How well do first-principles methods describe C14H10O2N2Br2 (P-1)?

### Volume
| source | value | notes |
|---|---|---|
| r2SCAN+rVV10 | 10.84 Å³/atom | calculated |
| expt. | 11.59 Å³/atom | 297 K, diffraction |